PBEsol predicts that VMnO4 in No. 65 has a mass density of 5.028 g/cm³, an average nearest-neighbour interatomic distance of 1.884 Å, a unit cell dimension a of 6.290 Å, a lattice constant b of 6.356 Å, a length of lattice vector c of 2.806 Å and a ⟨dNN⟩ (V site, 6-fold coordination) of 1.893 Å.

PBEsol predicts that ordered Ta0.25Nb0.75Co2 in No. 156 (antiferromagnetic order between adjacent (11-20) planes) has an average volume per atom of 12.2 Å³/atom.

PBE gives a sheet of MnBi2Te4 (+3% biaxial strain in its plane) an E_vac − E_VBM of 5.02 eV.

r2SCAN0 gives ZrGe2Si3N8 in Pm a computed minimum direct band gap of 4.907 eV.

PBE+U predicts that cubic perovskite KNiF3 has a magnetization M of 0.00 μB per atom.

rigid-ion Morse (force field) gives SnSiO4 in Imm2 an average volume per atom of 23.3 Å³/atom.

PBE+D3(BJ) predicts that ZrMo2O8 in No. 164 (biaxially strained by +1.5% in the (0001) plane) has a static εr of 13.7.

LAK gives Sr2NCl in R-3m (-3% biaxial strain in the (0001) plane) a computed band gap of 2.19 eV.

r²SCAN gives cubic CsPbF3 in Pm-3m (+2% biaxial strain in the (001) plane, other dimensions held) a computed minimum direct band gap of 3.246 eV.

PBEsol gives Ag4CuAl5 in No. 187 (uniaxial strain ε = -1.5% along [0001]) an average volume per atom of 15.6 Å³/atom.

HSE06@PBE gives CdSbAlS4 in No. 82 a computed band gap of 1.42 eV.

PBE predicts that ordered Cd0.5Zn0.5Se in No. 160 has a computed minimum direct band gap of 0.611 eV. Experiment gives Cd0.5Zn0.5Se (alloy, F-43m) a band gap of 2.1 eV (experimental value quoted from Adachi's 2009 compilation).